We ran PET-OMat-S (machine-learned potential) on CdHgBe2Te4 [P3m1] and found that its volume is 29.3 Å³/atom.

When LaIn2 [Fd-3m] is calculated with PET-OMat-S (machine-learned potential), the volume is 27.9 Å³/atom.

When triclinic SrLiAuGeS2Se2 [P1] is calculated with HISS, the volume is 23.9 Å³/atom.

When WMoRu2 [Pmmm] is calculated with LAK, the volume is 15.2 Å³/atom.

We ran WC on tetragonal ordered CsNa0.5Li0.5Te [P-4m2] and found that its volume is 36.9 Å³/atom.

When RuW3CN3 [Amm2] is calculated with PBEsol, the volume is 10.1 Å³/atom.

We ran SevenNet-l3i5+D3(BJ) (machine-learned potential) on trigonal MgThI6 (magnesium thorium iodide) [P-31m] and found that its volume is 41.2 Å³/atom.

When tetragonal BaN2 (barium nitride) [I4/mmm] is calculated with LDA, the volume is 17.4 Å³/atom. In experiments on BaN2 (C2/c), the volume is 18.37 Å³/atom (295 K, diffraction).

We ran HSEsol on tetragonal LiCuGa2Se4 (lithium copper gallium selenide) [I-4] and found that its volume is 21.9 Å³/atom.

We ran r2SCAN on monoclinic ordered Hg0.5Zn0.5S0.25Te0.75 [Pm] (at 4 GPa) and found that its volume is 27.4 Å³/atom.

We ran PBEsol on tetragonal ordered Cd0.5Zn0.5PbAs2 [I-4] and found that its volume is 27.8 Å³/atom.

We ran revTPSS on rock-salt InP [Fm-3m] (-0.75% uniaxial strain along [111]) and found that its volume is 20.5 Å³/atom. In experiments on unstrained InP (F-43m), the volume is 25.41 Å³/atom (diffraction).

When TaWTi2S8 [P3m1] is calculated with HSE06+D3(BJ), the volume is 17.8 Å³/atom.

We ran WC on tetragonal Sc2FeCuCo4C2 [I4/mmm] (at 8 GPa) and found that its volume is 10.6 Å³/atom.

We ran GFN1-xTB (tight binding) on zinc-blende SiGe [F-43m] (+0.75% uniaxial strain along [110]) and found that its volume is 23.2 Å³/atom.

We ran SevenNet-l3i5 (machine-learned potential) on VFe4AlSi2 [R-3m] and found that its volume is 11.1 Å³/atom.

When orthorhombic Ba4TeSeH4 [Cmmm] is calculated with r2SCAN, the volume is 25.8 Å³/atom.

We ran PBEsol on tetragonal ordered Mg0.75Zn0.25O [P4/mmm] and found that its volume is 9.5 Å³/atom.

We ran r2SCAN on trigonal Cd5ZnS4Se2 [P3m1] and found that its volume is 25.5 Å³/atom.

We ran PET-MAD-S 1.6+D3(BJ) (machine-learned potential) on monoclinic Y2InCu3O6 (yttrium indium copper oxide) [C2/m] (at 12 GPa) and found that its volume is 13.5 Å³/atom.

We ran PBEsol on Sc6In2GaS3 [C2/m] and found that its volume is 19.7 Å³/atom.

We ran PET-OMat-S (machine-learned potential) on monoclinic intermetallic NbAgAu3 [Cm] and found that its volume is 17.8 Å³/atom.

We ran PBEsol on rhombohedral MgGe2 (magnesium germanide) [R-3m] and found that its volume is 20.6 Å³/atom.

When tetragonal ordered ZnSn0.5Ge0.5N2 [I-4] is calculated with B3LYP, the volume is 12.8 Å³/atom.

When tetragonal intermetallic ZrRu4Al3 [P4/mmm] is calculated with TM, the volume is 14.2 Å³/atom.

We ran PBEsol on rhombohedral ZrNb3C3 (zirconium niobium carbide) [R3m] (at 4.5 GPa) and found that its volume is 12.5 Å³/atom.

When CaMgPd2Si2 [P-3m1] is calculated with GAM, the volume is 17.9 Å³/atom.

We ran TPSS on cubic InGe (indium germanide) [Fd-3m] and found that its volume is 22.0 Å³/atom.

We ran r2SCAN on triclinic ordered Pt5Si0.5Ge0.5 [P-1] (remark: doubtful: the cells may differ in a second way, such as a distortion that only some of them made, so their differences needn't come from the stated change) and found that its volume is 15.4 Å³/atom.

We ran PBEsol on hexagonal CsIF2 [P6_3/mmc] and found that its volume is 32.4 Å³/atom.

We ran LDA on Ni2CuIn3 [P-3m1] and found that its volume is 14.8 Å³/atom.

We ran r2SCAN+SOC on Ta2AlC MAX phase (-2.4% biaxial strain in the (10-10) plane) and found that its volume is 13.8 Å³/atom.